DFT results

With r²SCAN, we obtain for Cu2InBTe4 (space group No. 82) a calculated electronic band gap of 1.04 eV.

With r²SCAN, we obtain for the (001) surface of Hf2Cu2Ga3 (space group Cmcm) a surface energy per unit area of 1.63 J/m^2.

Calculations on Cu2CdSiSe4 (space group No. 121) with r²SCAN+rVV10 yield a ρ_calc of 5.49 g/cm3, an E_hull (compound itself excluded from the hull) of -1 meV per atom and a cohesive energy (E_coh) of 3.61 eV/atom.

Calculations on Mg2Ga2S5 (space group No. 164) with DD-RSH-CAM with spin-orbit coupling yield a calculated DD-RSH-CAM minimum direct gap minus fundamental gap of 0.00 eV.

With r²SCAN+rVV10, we obtain for La3Ni4Ga2 (space group No. 12) a K0 of 89 GPa.

With evGW0, we obtain for Ca3Al2P4 (space group No. 15) a calculated electronic band gap of 2.47 eV.

With r²SCAN+rVV10, we obtain for Eu2H3I (space group No. 164) a shear modulus of 27 GPa and an E of 67 GPa.

With r²SCAN+rVV10, we obtain for Ca3Bi2Se6 (space group No. 166) a ρ_calc of 5.58 g/cm3, an E_hull (compound itself excluded from the hull) of 12 meV per atom and a cohesive energy (E_coh) of 4.00 eV/atom.

Calculations on MnVO4 (space group Imma) with r²SCAN yield a K0 of 127 GPa.

Calculations on ZrFeSi2 (space group No. 64) with r²SCAN yield a largest local moment of 1.96 μB, a magnetisation μ0M of 0.01 T, a magnitude of the spin polarization at the Fermi level of 0.00 % and a lowest energy among non-FM spin configurations, referenced to FM of -8 meV per magnetic atom.

Calculations on Hf32BC16N15 (space group No. 166) (spin-restricted) with r²SCAN yield a formation energy from the elements of -1.52 eV/atom.

With r²SCAN+rVV10, we obtain for Ba3Si4P6 (space group P21/m) a shear modulus of 36 GPa and an E of 89 GPa.

Calculations on Ba2GeN (space group Pnma) with r²SCAN yield a shear modulus of 21 GPa and an E of 52 GPa.

With r²SCAN, we obtain for SrAu6 (space group I4/mmm) a formation energy from the elements of -0.39 eV/atom.

As measured, Y5Sn3 (P63/mcm) has a formation enthalpy of -582.4 kJ/mol (calorimetry). Calculations on Y5Sn3 (space group P63/mcm) with r²SCAN+rVV10 yield a formation energy from the elements of -0.90 eV/atom.

Calculations on BaMg2 (space group No. 194) with r²SCAN yield a mean energy for a set of vacant lattice sites of 1.01 eV.

With r²SCAN+U, we obtain for Co7SnB16O32 (space group C2) an average volume per atom of 8.2 Å3/atom.

With r²SCAN, we obtain for BaNi2Zn (space group No. 51) a shear modulus of 29 GPa and an E of 72 GPa.

With r²SCAN+U, we obtain for the K2MnV2O7(102) surface (space group No. 113) a surface energy per unit area of 0.42 J/m^2.

With r²SCAN+rVV10, we obtain for half-Heusler LiMgBi a Wulff shape elongation of 1, a flatness of the equilibrium crystal shape of 1, a surface energy weighted by Wulff facet area fractions of 0.576 J/m^2, a formation energy of a 5-nanometer particle of -0.411 eV/atom and an ECS sphericity of 0.93.

With r²SCAN, we obtain for TmPt2 (space group Fd-3m) a ΔE_H* (r2SCAN) of -0.71 eV and a ΔE_ads(CO) at the r²SCAN level of -2.347 eV.

With HSE06, we obtain for Ag7CuTa4Nb4O24 (space group No. 107) a formation energy from the elements of -2.00 eV/atom.

Calculations on the ordered Cd0.125Zn0.875Se(100) surface (space group No. 216) with r²SCAN yield a surface energy per unit area of 0.54 J/m^2.

Calculations on the GdMg2Au(130) surface (space group No. 63) with r²SCAN yield a surface energy per unit area of 0.98 J/m^2.